| formula | space group | case | method | remark | result | lab value |
|---|---|---|---|---|---|---|
| In5AlN3As3 | P3m1 | - | PBEsol | without LO-TO splitting | highest-frequency Γ mode without LO–TO splitting 524 cm^-1 | - |
| monoclinic TlSbF₄ | C2, monoclinic | (001) plane strained biaxially by +1% | HSE06 | - | calculated Eg (direct) 5.454 eV | - |
| CaPd2AsP3 | Imm2 | +2.4% biaxial strain in the (001) plane | PET-OMat-S (machine-learned potential) | - | strain energy Es 9.924 meV atom⁻¹; ⟨σ∥⟩ (tension positive) 3.105 GPa | - |
| rhombohedral RbK₄AuAs₂ | R-3m, rhombohedral | - | PBEsol | - | V/N 31.8 Å³ per atom | - |
| AlPS4 | I222 | - | r²SCAN+D3(BJ) | - | ΔHf -0.76 eV per atom | - |
| hexagonal CsZnP | P-6m2, hexagonal | - | PBEsol | - | hole conductivity effective mass (directional harmonic mean) 0.244 m_0; Voigt–Reuss–Hill shear modulus 25.43 GPa; Young's modulus (Voigt–Reuss–Hill average) 62.69 GPa; C11 100.8 GPa; C12 30.91 GPa | - |
| rhombohedral InBNP | R3m, rhombohedral | at 10 GPa | mBJ | - | calculated Eg (direct) 1.160 eV | - |
| normal spinel MgAl₂O₄ | - | under uniaxial strain of +1.2% in the [111] direction | LDA | - | V/N 9.3 Å³ per atom | unstrained MgAl2O4 (Fd-3m): volume 9.87 Å³/atom (diffraction) |